First-principles data

r2SCAN, from the Fermi surface run on 1T-tantalum disulfide finished: mean plasma frequency = 4.81 eV [expt.: TaS2 (P63/mmc): plasma energy = 2.98 eV (roughly, in the basal plane, from the integrated optical conductivity, on a single crystal)]
r2SCAN, from the Fermi surface run on L10 CoNi finished: mean plasma frequency = 7.44 eV
r2SCAN+rVV10, from the Fermi surface run on AgTe (Fm3̄m, cubic) finished: mean plasma frequency = 7.26 eV
r2SCAN+rVV10, from the Fermi surface run on KMg₂Bi₂ (I4/mmm, tetragonal) finished: mean plasma frequency = 2.91 eV
r2SCAN, from the Fermi surface run on AgGa₃ (Pm3̄m, cubic) finished: mean plasma frequency = 10.49 eV
r2SCAN, from the Fermi surface run on TaWC2 (P4/mmm) finished: mean plasma frequency = 8.61 eV
r2SCAN, from the Fermi surface run on BaGaSi5 (Pnma) finished: mean plasma frequency = 3.47 eV
r2SCAN, from the Fermi surface run on TlSnF₆ (R3̄, rhombohedral) finished: mean plasma frequency = 0.33 eV